Simulation summary

Formula, Symmetry, Case, experiment, Functional, Remark, Result
MgSiN2, R-3m, -, -, SevenNet-0 (machine-learned potential), -, formation energy -0.94 eV/atom
FeCoPdNi, Pmmm, -, -, DFT-PBE, without LO-TO splitting, highest zone-center phonon frequency 250 cm-1
ordered Mo0.5W0.5Te2, C2/m, uniaxially strained by -1% along [010], -, rVV10, -, calculated smallest direct gap 0.929 eV
GaB2As2P, Amm2, -, -, SevenNet-0 (machine-learned potential), doubtful: it includes the strain energy of another functional's geometry, formation energy 0.28 eV/atom
Ba2LiOsO6, Fm-3m, -0.75% biaxial strain in the (111) plane, "unstrained Ba2LiOsO6 (Fm-3m): a = 8.079 Å (10 K, time-of-flight neutron powder diffraction)", DFT-PBE, -, lattice constant a 8.170 Å; density 6.916 g/cm³; mean distance to the nearest neighbour 2.132 Å; shortest distance from O to its first shell of neighbours 1.913 Å; longest distance from O to its first shell of neighbours 1.913 Å; strain normal to the (111) plane 0.416 %
ordered Zr0.5Ti0.5O2, Pmn2_1, +0.8% (010) biaxial strain, "unstrained Zr0.5Ti0.5O2 (alloy, Pbcn): band gap 3.65 eV (diffuse reflectance at room temperature)", DFT-PBEsol, -, calculated band gap 3.30 eV
CdO, Fm-3m, -, "density 8.15 g/cm³ (rock-salt), a = 4.689 Å (cubic, 300 K)", DFT (LDA), -, density 8.490 g/cm³; mean distance to the nearest neighbour 2.324 Å; lattice constant a 4.649 Å; mean distance from the Cd site to its 6 nearest neighbours 2.324 Å
V6Co16Ge7, Fm-3m, -, -, DFT-PBE, -, net magnetic moment 0.00 μB/atom